First-principles data

HSE06+D3(BJ) predicts that argutite (germanium dioxide) (+1.5% uniaxial deformation along [110], cell otherwise fixed) has a theoretical band-gap energy of 2.91 eV. Experiment gives unstrained GeO2 (rutile, P42/mnm) a band gap of 4.68 eV (10 K, optical absorption).
HSE gives tetragonal ordered W0.5Mo0.5O3 [P4mm] a theoretical min. direct gap of 1.196 eV.
GGA-PBEsol gives SnSi4Ge5 [I-4] (+1% uniaxial strain along [001]) a theoretical min. direct gap of 1.024 eV.
PBE+U gives Cu6MnO4 [P42/nmc] a largest on-site spin moment of 4.570 Bohr magnetons.
SevenNet-0 (machine-learned potential) predicts that tetragonal Mg2CdZnSe4 [P4/mmm] (biaxially strained by -0.75% in the (110) plane) has an average volume per atom of 21.3 Å^3/atom.
MACE-MPA-0+D3(BJ) (machine-learned potential) predicts that orthorhombic ordered Ta0.5Nb0.5P [Imm2] ([010] axis strained uniaxially by +1.5%) has an average volume per atom of 15.1 Å^3/atom.
vdW-DF-cx gives Mg2Pb [Fm-3m] (remark: doubtful) an electronic DOS in a window of about ±0.2 eV centered on the Fermi energy of 0.064 states/eV per atom.
GGA-PBEsol predicts that ScCu3In2O6 [C2/m] (-0.8% biaxial strain in the (001) plane) has an electron effective mass of 0.61 m_0.
TPSS gives tetragonal Li6O2ClBr [P4/mmm] (biaxially strained by -1% in the (001) plane) (remark: doubtful) a hole effective mass m_h* harmonically averaged over directions of 1.140 m_0.
optB88-vdW predicts that tetragonal BST50 [P4/mmm] ([001] axis strained uniaxially by +1%) has a theoretical band-gap energy of 1.75 eV. Measurements on Ba0.5Sr0.5TiO3 (alloy, Pm-3m) find an optical gap of 3.96 eV (film).
r²SCAN predicts that trigonal AgIn [P-3m1] (biaxially strained by +3% in the (0001) plane) has a lattice constant a of 3.300 angstrom, a c of 9.256 angstrom, a D_calc of 8.472 g/cm3, an average nearest-neighbor distance of 2.895 angstrom, a shortest Ag nearest-neighbour distance of 2.837 angstrom and a first-shell Ag bond distance (max.) of 3.300 angstrom.
LDA predicts that 1T-HfS2 [P-3m1] has an average volume per atom of 20.9 Å^3/atom.
PET-OMAD-S (machine-learned potential) gives InAlAs2 [P3m1] (+1.2% uniaxial strain along [0001]) an E_strain of 1.140 meV per atom and a uniaxial stress (tension positive) of 1.223 GPa.
GGA-PBEsol gives orthorhombic HfZr2TiO8 [C222] (biaxially strained by -2% in the (001) plane) an electron effective mass of 0.78 m_0.
SevenNet-0 (machine-learned potential) gives tetragonal Pb2CeWS6 [P4/mmm] a lowest optical phonon frequency at Γ (imaginary shown as negative) of -102.8 cm-1.
PBE+D3(BJ)-ATM gives rock-salt TiN [Fm-3m] an average volume per atom of 9.4 Å^3/atom. In the lab, it shows a volume of 9.51 Å³/atom (diffraction).
GGA-PBE predicts that trigonal RuCoPdSi6 [P3m1] has an electronic DOS in a window of about ±0.2 eV centered on the Fermi energy of 0.332 states/eV per atom.
PBE+D3 gives trigonal Cd4Hg2SSe5 [P3m1] a bulk modulus of 49 GPa.
Stillinger-Weber (force field) predicts that trigonal ordered Cd0.5Zn0.5S [P3m1] has a C44 of 31.84 GPa.
GGA-PBEsol predicts that cubic RhAl2 [Fm-3m] (lattice fixed to that of PtAl2) has a lowest optical phonon frequency at Γ (imaginary shown as negative) of 233.8 cm-1.
MEAM (force field) predicts that monoclinic NiCu4 [C2/m] ((100) in-plane biaxial strain of +1%, no out-of-plane cell relaxation) has an E_strain of 2.448 meV per atom and an average in-plane stress (tensile positive) of 3.282 GPa.
GGA-PBEsol gives sinoite (disilicon dinitride oxide) (biaxially strained by -1.2% in the (010) plane) a first-shell O bond distance (max.) of 1.628 angstrom and a strain along the (010) plane normal of 0.542 %.
PW91 predicts that trigonal HfTi2CN2 [P3m1] (lattice fixed to that of HfZr2CN2) has an electronic DOS in a window of about ±0.2 eV centered on the Fermi energy of 0.445 states/eV per atom.
GGA-PBEsol predicts that tetragonal ordered Pt3Ge0.5Si0.5 [P4/mmm] (external pressure of 1.5 GPa) has a lattice constant a of 3.882 angstrom, a c of 7.765 angstrom, a D_calc of 18.04 g/cm3 and an average nearest-neighbor distance of 2.718 angstrom.